First-principles data

We ran LDA on GeSc2Te4 in #160 and found that its volume is 27.3 Å³/atom.

When Sc2CuGeO5 in #156 is calculated with rev-vdW-DF2, the volume is 12.1 Å³/atom.

When ScTaO4 in #88 (pressure: 20 GPa) is calculated with MACE-MPA-0 (machine-learned potential), the volume is 10.0 Å³/atom.

When LaTa2Ge2 in #139 is calculated with PET-OMAD-S (machine-learned potential), the volume is 20.2 Å³/atom.

We ran MACE-MPA-0 (machine-learned potential) on ZrIrSi in Pnma and found that its volume is 16.4 Å³/atom.

When La2NiAl4Ge2 in #139 is calculated with r2SCAN, the volume is 20.1 Å³/atom.

We ran SevenNet-0 (machine-learned potential) on YIrAl6 in P4/mmm and found that its volume is 19.0 Å³/atom.

When Fe2NiSi in #123 is calculated with PET-OMat-S (machine-learned potential), the volume is 11.2 Å³/atom.

When C12H12Br2Cl2CuN2 in #2 (+3% (001) biaxial strain) is calculated with rVV10, the volume is 12.3 Å³/atom. Experimentally, unstrained C12H12Br2Cl2CuN2 (P-1) has a volume of 12.40 Å³/atom (111 K, diffraction).

We ran PET-OMAD-S (machine-learned potential) on Nb2SiC in #194 and found that its volume is 13.7 Å³/atom.

When Cr6SnP in #200 is calculated with PBEsol, the volume is 12.1 Å³/atom.

We ran PBEsol on LaMnC2 in #76 and found that its volume is 13.8 Å³/atom.

We ran HSE06 on NpP in #187 and found that its volume is 24.0 Å³/atom.

When AuIn in P4/mmm is calculated with PBEsol, the volume is 19.9 Å³/atom.

When Se in #15 (+0.5% (001) biaxial strain) is calculated with rev-vdW-DF2, the volume is 28.7 Å³/atom. Measurements on unstrained Se (P21/c) find a volume of 30.13 Å³/atom (diffraction).

When LiCaLuF6 in #143 is calculated with WC, the volume is 11.1 Å³/atom.

We ran HSE12 on Rb2ZnHgF6 in Fm-3m and found that its volume is 16.3 Å³/atom.

When AgGe2Te3 in #15 is calculated with r2SCAN, the volume is 25.6 Å³/atom.

When FeCo2NiPd in #1 is calculated with PET-OMat-S (machine-learned potential), the volume is 12.0 Å³/atom.

When CaCl2 in #62 is calculated with r2SCAN, the volume is 29.3 Å³/atom. Experiment gives CaCl2 (Pnnm) a volume of 28.09 Å³/atom (diffraction).

We ran r2SCAN on NbW in #65 and found that its volume is 16.8 Å³/atom.

When YbPdAs in #189 is calculated with MACE-MPA-0 (machine-learned potential), the volume is 19.2 Å³/atom.

When WCu2Al8 in #12 is calculated with PET-MAD-S 1.6 (machine-learned potential), the volume is 14.6 Å³/atom.

When CoFeBi2O8 in Cmmm is calculated with SevenNet-0 (machine-learned potential), the volume is 12.6 Å³/atom.